compound & symmetry & system & lab value & method & remark & result \\
\hline
Mg2HfZn6 & P6/mmm & - & - & r²SCAN+D3(BJ)-ATM & - & V/N 16.2 Å³/atom \\
Ca$_4$N$_2$ClI & #166 & -1.2% (11$\bar{2}$0) biaxial strain & - & SevenNet-l3i5 (machine-learned potential) & without LO-TO splitting & ω$_{max}$(Γ) 409 cm-1 \\
Ti$_3$O & #167 & - & Ti3O (P-31c): volume = 13.72 Å³/atom (diffraction) & LDA & - & V/N 12.9 Å³/atom \\
AlSiP & #160 & +0.75% (11$\bar{2}$0) biaxial strain & - & PBEsol & - & V/N 20.6 Å³/atom \\
chalcopyrite MgGeP$_2$ & - & +2% (100) biaxial strain & - & HISS+SOC & - & V/N 22.2 Å³/atom \\
Hg$_5$SSe$_2$Te$_2$ & #160 & - & - & Stillinger-Weber (force field) & - & bulk modulus K 49 GPa \\
Pd$_2$InF$_8$ & #12 & +1% strain along [010], no Poisson relaxation & - & HSE06 & - & calculated electronic band gap 0.00 eV \\
TiNbCr$_4$ & #216 & - & - & SevenNet-0 (machine-learned potential) & - & V/N 13.8 Å³/atom \\
SnGe$_4$C & #119 & under 3 GPa & - & LDA & without LO-TO splitting & ω$_{max}$(Γ) 523 cm-1 \\
Zr2S3Se & P3m1 & - & - & rev-vdW-DF2 & - & mean density of states in a window of roughly ±0.2 eV centred on E$_F$ 0.267 states/eV per atom \\
Ba$_4$SbTe$_2$Cl & #139 & - & - & PBEsol & - & V/N 40.4 Å³/atom \\
Al$_4$PAs$_2$Sb & #115 & - & - & PBEsol & - & bulk modulus K 70 GPa \\
BeHg$_2$Cd$_2$S$_5$ & #44 & - & - & DD-PBE0 & - & calculated minimum direct energy gap 1.458 eV \\
InAl3SbAs3 & Pm & - & - & LDA & - & electron effective mass 0.07 m_0 \\
SrZnCdF6 & P312 & +2% biaxial strain in the (0001) plane & - & mBEEF & - & strain energy E$_s$ 2.650 meV/atom; mean biaxial stress (tension positive) 1.255 GPa \\
InGaAl2N4 & P-42m & +1.6% biaxial strain in the (110) plane & - & PBEsol & without LO-TO splitting & ω$_{max}$(Γ) 651 cm-1 \\
Mg$_2$RhAl$_3$ & #166 & - & - & r2SCAN & - & ρ$_{ph}$(300 K) in the ab plane 14.20 μΩ-cm; 300 K lattice-scattering resistivity along c 12.21 μΩ-cm; electron-phonon interaction constant lambda 0.321; electron mean free path at 300 K 12.83 nm \\
La$_4$Zr$_4$Bi$_3$Pb & #107 & - & - & r2SCAN & - & ΔH$_f$ -0.68 eV per atom \\
Ga$_5$N$_3$As$_2$ & #160 & -1% (10$\bar{1}$0) biaxial strain & - & CHGNet 0.3.0 (machine-learned potential) & - & V/N 15.4 Å³/atom \\
WNi$_3$In$_2$ & #123 & - & - & HSE06 & - & bulk modulus K 167 GPa \\
ZnHfN$_2$ & #122 & - & - & HSE06+BSE & - & real part of the complex refractive index at 589 nm with excitonic effects 2.645 \\
V4Ru6ZnIn & I4/mmm & - & - & PET-MAD-S 1.6 (machine-learned potential) & - & bulk modulus K 196 GPa \\
TiSnS$_3$Se & #6 & - & - & HSE06+D3(BJ) & - & V/N 20.8 Å³/atom \\
NbRhGe & #216 & - & - & MACE-MPA-0 (machine-learned potential) & - & bulk modulus K 198 GPa \\
MgAgAs-type TiPtGe & - & uniaxially strained by +2% along [001] & - & PET-OMat-S (machine-learned potential) & - & strain energy E$_s$ 2.177 meV/atom; axial stress under uniaxial loading (tensile positive) 1.992 GPa \\
CdZn2STe2 & I-4m2 & -1.5% uniaxial strain along [001] & - & optB88-vdW & - & calculated minimum direct energy gap 0.726 eV \\
C11b Zr$_2$Pd & - & +1.5% [110]/[001] shear strain & - & PET-MAD-S 1.6 (machine-learned potential) & without LO-TO splitting & ω$_{max}$(Γ) 209 cm-1 \\
Sc2CH2 & P-3m1 & on the lattice of Sc2CF2 & - & HSE06+D3(BJ) & - & calculated electronic band gap 0.43 eV \\
WPt$_2$In & #123 & - & - & PBEsol & - & lowest zone-center optical phonon frequency (negative if imaginary) 71.09 cm-1 \\
VZnBr$_4$ & #12 & - & - & PBEsol+SOC & not the ground state & largest local magnetic moment (spin contribution) 2.584 Bohr magnetons; largest magnitude of the atomic orbital moment μ$_L$ 0.013 Bohr magnetons \\
CsSnSbBr$_6$ & #149 & - & - & PBEsol & - & modulus of rigidity (Hill average) 2.38 GPa; Young's modulus (Voigt–Reuss–Hill average) 6.62 GPa; elastic constant C$_{11}$ 17.13 GPa; elastic constant C$_{12}$ 13.41 GPa; elastic constant C$_{13}$ 8.06 GPa \\
ScHf$_2$Pt$_3$ & #123 & - & - & AM05 & - & V/N 17.7 Å³/atom \\